First-principles data

Q: What does LAK give for Sr2CdP2 (strontium cadmium phosphide) (Cmc21)?
A: The electron band mass is 0.24 m_e.

Q: What does DD-r²SCANH give for K2MnCl4Br2 (I4/mmm) (+2.4% biaxial strain in the (001) plane, other dimensions held)?
A: The net magnetization is 0.33 μ_B/atom.

Q: What does DFT (LDA) give for InLaPt2Al2 (P-3m1)?
A: The formation energy is -0.85 eV per atom.

Q: What does DFT-PBEsol give for Pt5Ni (P4/mmm) (remark: doubtful)?
A: The net magnetization is 0.17 μ_B/atom.

Q: What does DFT (LDA) give for MgSnSeO6 (P312)?
A: The formation energy is -1.68 eV per atom.

Task: estimate the DFT (LDA) result for Ti2AlN (P63/mmc) (+2% uniaxial strain along [1-100], other dimensions held).
Answer: electronic DOS in a window of about ±0.2 eV centered on the Fermi energy 0.458 states/eV per atom, energy relative to the unstrained structure 5.188 meV/atom and uniaxial stress (+ tensile, − compressive) 6.509 GPa

Q: What does DFT-r2SCAN give for Sn3N4 (tin nitride) (R-3m) (remark: doubtful; without LO-TO splitting)?
A: The top zone-centre optical mode is 656 cm-1.

Q: What does DFT-r2SCAN give for AgF2 (silver fluoride) (P21/c) (+0.5% biaxial strain in the (001) plane)?
A: The V/N is 14.7 Å³ per atom.
As measured, unstrained AgF2 (Pbca) has a volume of 13.80 Å³/atom (diffraction).

Q: What does PET-OMAD-S (machine-learned potential) give for CdHgZn3Te5 (cadmium mercury zinc telluride) (R3m) (remark: without LO-TO splitting)?
A: The top zone-centre optical mode is 193 cm-1.

Q: What does r²SCAN+rVV10 give for NbRu2Ni (P4/mmm)?
A: The V/N is 13.6 Å³ per atom.

Task: estimate the TASK result for BaMgPH (P63mc).
Answer: electron band mass 0.41 m_e

Q: What does DFT-PBEsol give for LaRh2B2O (I4/mmm)?
A: The min. optical phonon freq. at Γ (imag. as negative) is 115.5 cm-1.

Q: What does DFT-PBEsol give for HfPd2Au intermetallic (I4/mmm)?
A: The K0 is 196 GPa.

Q: What does DFT-HSE06 give for Rb2CaMgBi2 intermetallic (P-4m2)?
A: The electron band mass is 0.11 m_e.

Q: What does MS1 give for Ga4N3P (P3m1)?
A: The electronic DOS in a window of about ±0.2 eV centered on the Fermi energy is 0.047 states/eV per atom.

Q: What does HSE06+D3(BJ) give for LuHBr (R-3m)?
A: The V/N is 18.0 Å³ per atom.

Task: estimate the DFT-HSE06 result for Ag2Ga2SSe3 (C2) (-0.8% biaxial strain in the (001) plane).
Answer: computed bandgap 1.61 eV

Task: estimate the DFT-r2SCAN result for Cd2Zn2SSe3 (R3m).
Answer: hole effective mass (harmonic mean over directions) 0.325 m_e

Q: What does DFT-r2SCAN give for Ba2Zn4BiP3 (barium zinc bismuth phosphide) (C222) (remark: doubtful)?
A: The energy of mixing ΔE_mix (reference states: BaZn2Bi2 and BaZn2P2, both in space group I4/mmm) is 30.21 meV/atom.

Q: What does DFT-HSE06 give for PtAuIn intermetallic (Imma)?
A: The computed bandgap is 0.00 eV.

Q: What does MS-B86bl give for WZ GaAs (+6.75% shear strain between [0001] and [11-20])?
A: The energy relative to the unstrained structure is 12.79 meV/atom and the τ is 2.213 GPa.

Q: What does N12 give for Nb4ZnAlC2 (niobium zinc aluminum carbide) (P-6m2)?
A: The electronic DOS in a window of about ±0.2 eV centered on the Fermi energy is 0.433 states/eV per atom.

Q: What does rSCAN give for MgHg3S4 (magnesium mercury sulfide) (P-43m)?
A: The electron band mass is 0.10 m_e.

Task: estimate the MACE-MPA-0+D3(BJ) (machine-learned potential) result for GeAsSe (C2/m).
Answer: V/N 24.3 Å³ per atom
Measurements on GeAsSe (Pnna) find a volume of 24.94 Å³/atom (diffraction).

Q: What does DFT-HSE06 give for Mo3Co intermetallic (Pm-3n) (remark: doubtful)?
A: The net magnetization is 0.71 μ_B/atom.

Task: estimate the DFT-r2SCAN result for Sr3As2O8 (R-3m).
Answer: average high-frequency dielectric constant 3.154, isotropically averaged refractive index n(λ → ∞) 1.776 and optical anisotropy Δn (ne − no) 0.017

Q: What does DFT-r2SCAN give for NbVRuC (P-3m1)?
A: The electronic DOS in a window of about ±0.2 eV centered on the Fermi energy is 0.717 states/eV per atom.

Task: estimate the r²SCAN+rVV10 result for AcZn2PN4 (I-42m) (+0.75% biaxial strain in the (100) plane).
Answer: V/N 12.5 Å³ per atom

Task: estimate the AM05 result for AlN (aluminum nitride) (F-43m) (+3.38% shear strain between [110] and [001]).
Answer: computed Eg^dir 3.963 eV
As measured, AlN (F-43m) has a smallest direct gap of 5.93 eV (film, spectroscopic ellipsometry).

Task: estimate the DFT-r2SCAN result for Mg2Ga3AlO8 (magnesium gallium aluminum oxide) (R3m) (remark: without LO-TO splitting).
Answer: top zone-centre optical mode 735 cm-1

Task: estimate the DFT-PBEsol result for Li2PtO2 (lithium platinum oxide) (Immm) (remark: without LO-TO splitting).
Answer: top zone-centre optical mode 600 cm-1

Q: What does TM give for FrK3Br4 (Cmmm) (on the lattice of FrRb3Br4)?
A: The computed Eg^dir is 3.866 eV.